| Crystal | Space group | System | Method | Remark | Highest-frequency Γ mode without LO–TO splitting [cm-1] | experiment |
|---|---|---|---|---|---|---|
| RbNaTeCl6 | P312 | - | PET-MAD-S 1.6 (machine-learned potential) | without LO-TO splitting | 275 | - |
| PbHgSnS$_3$ | No. 156 | - | PBEsol | without LO-TO splitting | 227 | - |
| Rb$_2$LiOCl | No. 123 | - | PBEsol | without LO-TO splitting | 670 | - |
| Tl$_3$BiS$_4$ | No. 139 | - | LDA | without LO-TO splitting | 206 | - |
| Ca$_4$Cu$_3$AuGa$_2$ | No. 8 | biaxial ε$_∥$ = +2%, (001) plane | PBEsol | without LO-TO splitting | 205 | - |
| strontium gallium sulfide | No. 97 | - | r²SCAN | without LO-TO splitting | 402 | - |
| Pb2CdSnS4 | R-3m | on the lattice of Pb2CdSnSe4 | PBEsol | without LO-TO splitting | 208 | - |
| Li$_3$LaAs$_2$ | No. 164 | - | optB88-vdW | without LO-TO splitting | 418 | - |
| ZrNi$_2$Si$_2$ | No. 139 | biaxial ε$_∥$ = -2.25%, (110) plane | GAM | without LO-TO splitting | 602 | - |
| rock-salt indium(II) selenide | - | - | PET-OMAD-S (machine-learned potential) | without LO-TO splitting | 100 | InSe (gamma (layered), R3m): highest zone-centre phonon 227 cm⁻¹ (Raman) |
| TiPtS$_2$Se$_2$ | No. 164 | pressure: 1.5 GPa | r²SCAN+D3(BJ) | without LO-TO splitting | 349 | - |
| tungsten triselenide | No. 204 | (001) biaxial strain, ε$_∥$ = -3%, ε$_⊥$ = 0 | r²SCAN | without LO-TO splitting | 296 | - |
| scandium(III) oxide | No. 12 | - | HSE06 | without LO-TO splitting | 684 | Sc2O3 (Ia-3): highest zone-centre phonon 669 cm⁻¹ (powder, Raman) |
| SnAs$_3$ | No. 25 | - | HSE06 | without LO-TO splitting | 236 | - |
| YSH | No. 194 | biaxial ε$_∥$ = +1%, (11$\bar{2}$0) plane | PET-OMat-S (machine-learned potential) | without LO-TO splitting | 1165 | - |
| Au$_4$Si | No. 121 | -4.5% uniaxial deformation along [110] | HSE06 | without LO-TO splitting | 324 | - |